Computed values

When MgCdS2 (R3m) (-0.5% uniaxial strain parallel to [0001]) is calculated with evGW0@r²SCAN, the calculated band gap is 3.49 eV.
We ran HSE03 on TiPtZn (Cmcm) (using the HfPtZn cell parameters) and found that its calculated band gap is 0.00 eV.
When CaZnO2 (P4/mmm) is calculated with DFT (r2SCAN), the calculated band gap is 1.46 eV.
When r-boron nitride (R3m) (at 4.5 GPa) is calculated with sX-LDA, the calculated band gap is 4.81 eV. As measured, BN (3-layer polytype, R3m) at ambient pressure has an optical gap of 5.95 eV (8 K, micro-photoluminescence).
When Ga3Al2As3P2 (Cm) (under +2.25% shear between [001] and [010]) is calculated with r²SCANh, the calculated band gap is 2.11 eV.
When tellurium disulfide (C2) (at 3 GPa) is calculated with hybrid DFT (HSE06), the calculated band gap is 1.48 eV.
We ran hybrid DFT (HSE06) on CaAuF5 (P-1) and found that its calculated band gap is 4.79 eV.
When MgAgF4 (P21/c) is calculated with DFT (r2SCAN), the calculated band gap is 0.00 eV.
We ran SG4 on La3O4I (P4/mmm) (on the lattice of La3O4At) and found that its calculated band gap is 2.92 eV.
When BSi2As (I-42d) is calculated with evGW0@r²SCAN, the calculated band gap is 0.66 eV.
We ran DFT (PBEsol) on FePtF6 (R-3) and found that its calculated band gap is 0.00 eV.
When MgHgSe2 (P3m1) (using the MgHgS2 cell parameters) is calculated with DD-RSH-CAM, the calculated band gap is 1.70 eV.
When K2SeS (P6_3mc) is calculated with hybrid DFT (HSE06), the calculated band gap is 2.29 eV.
When TiCoSi (P4/nmm) (at 5 GPa) is calculated with hybrid DFT (HSE06), the calculated band gap is 0.00 eV.
We ran PBE0 on SrCuTeF (P4/nmm) and found that its calculated band gap is 3.26 eV.
We ran hybrid DFT (HSE06) on ScAlN2 (Pmmn) and found that its calculated band gap is 1.94 eV.